First-principles data

L12 Fe3Pt in Pm-3m was studied in SevenNet-0 (machine-learned potential), where its average volume per atom equals 13.1 Å3/atom. When it is measured, the volume is 14.49 Å³/atom (diffraction).